{"formula": "ZrGeSiO6", "sg": "P2", "xc": "GGA-PBE", "average volume per atom [Å³/atom]": 18.7}
{"formula": "ordered W0.4Mo0.6N", "sg": "P-6m2", "case": "-1.6% (0001) biaxial strain", "xc": "GGA-PBEsol", "average volume per atom [Å³/atom]": 9.8}
{"formula": "Si4CSn3", "sg": "Pm", "case": "+3% axial strain in the [010] direction", "xc": "PET-MAD-S 1.6 (machine-learned potential)", "average volume per atom [Å³/atom]": 22.2}
{"formula": "Ta3Mo5", "sg": "Pmmm", "case": "-3% (010) biaxial strain", "xc": "PET-MAD-S 1.6 (machine-learned potential)", "average volume per atom [Å³/atom]": 15.9}
{"formula": "Cs4P3Cl3", "sg": "Cm", "xc": "GGA-PBEsol", "average volume per atom [Å³/atom]": 38.6}
{"formula": "ordered Ge0.6Si0.4", "sg": "R-3m", "case": "+1.2% (0001) biaxial strain", "xc": "GGA-PBEsol", "average volume per atom [Å³/atom]": 22.0}
{"formula": "ordered Mg0.5Hg0.5S", "sg": "R3m", "case": "-1.5% (0001) biaxial strain", "xc": "vdW-DF-cx", "average volume per atom [Å³/atom]": 24.3}
{"formula": "epsilon-Ag3Sn", "case": "-1.6% (001) biaxial strain", "experiment": "unstrained Ag3Sn (Pmmn): volume 18.49 Å³/atom (diffraction)", "xc": "GGA-PBEsol", "average volume per atom [Å³/atom]": 17.9}
{"formula": "ordered Ag3P0.5As0.5", "sg": "P4/mmm", "xc": "GGA-PBEsol", "average volume per atom [Å³/atom]": 16.6}
{"formula": "tetragonal PbTiO3", "sg": "P4mm", "experiment": "volume 12.63 Å³/atom (diffraction)", "xc": "MACE-MPA-0 (machine-learned potential)", "remark": "doubtful: it relaxed to a cell whose proportions differ from the given one's by over 8%", "average volume per atom [Å³/atom]": 14.4}
{"formula": "RhSi", "sg": "Pnma", "experiment": "RhSi (P21/c): volume 13.04 Å³/atom (diffraction)", "xc": "PET-OMat-S (machine-learned potential)", "average volume per atom [Å³/atom]": 14.0}
{"formula": "TaCu", "sg": "P4/mmm", "xc": "GGA-PBEsol", "average volume per atom [Å³/atom]": 14.4}
{"formula": "In2GaAlO6", "sg": "R3", "xc": "GGA-PBE", "average volume per atom [Å³/atom]": 11.0}
{"formula": "hexagonal lanthana", "case": "+2% axial strain in the [0001] direction", "experiment": "unstrained La2O3 (Ia-3): volume 18.62 Å³/atom (diffraction)", "xc": "PBE+D3(BJ)", "average volume per atom [Å³/atom]": 16.5}
{"formula": "TaSbS5", "sg": "I4mm", "xc": "MACE-MPA-0 (machine-learned potential)", "average volume per atom [Å³/atom]": 35.5}
{"formula": "InGa2As3", "sg": "C222", "xc": "MACE-MPA-0+D3(BJ) (machine-learned potential)", "average volume per atom [Å³/atom]": 24.8}
{"formula": "In3GaN2As2", "sg": "P3m1", "xc": "GGA-PBE", "average volume per atom [Å³/atom]": 21.4}
{"formula": "rock-salt silicon carbide", "experiment": "SiC (R3m): volume 10.33 Å³/atom (diffraction)", "xc": "GGA-PBE", "average volume per atom [Å³/atom]": 8.4}
{"formula": "KTO (KTaO3)", "sg": "R-3", "experiment": "KTaO3 (Pm-3m): volume 12.69 Å³/atom (298 K, diffraction)", "xc": "PET-MAD-S 1.6+D3(BJ) (machine-learned potential)", "average volume per atom [Å³/atom]": 15.0}
{"formula": "ZnTeCl", "sg": "P2_1/m", "xc": "r2SCAN+D3(BJ)", "average volume per atom [Å³/atom]": 26.8}
{"formula": "hcp iron", "case": "+0.5% (0001) biaxial strain", "experiment": "unstrained Fe (Im-3m): volume 11.78 Å³/atom (diffraction)", "xc": "optB88-vdW", "average volume per atom [Å³/atom]": 10.2}
{"formula": "HfTi2SiO8", "sg": "Pm", "xc": "MACE-MPA-0+D3(BJ) (machine-learned potential)", "average volume per atom [Å³/atom]": 10.3}
{"formula": "LaSb5O12", "sg": "R-3m", "experiment": "volume 13.96 Å³/atom (293 K, diffraction)", "xc": "GGA-PBEsol", "average volume per atom [Å³/atom]": 14.1}
{"formula": "BST50 (BaSrTi2O6)", "sg": "Pm", "xc": "GGA-PBEsol", "average volume per atom [Å³/atom]": 12.3}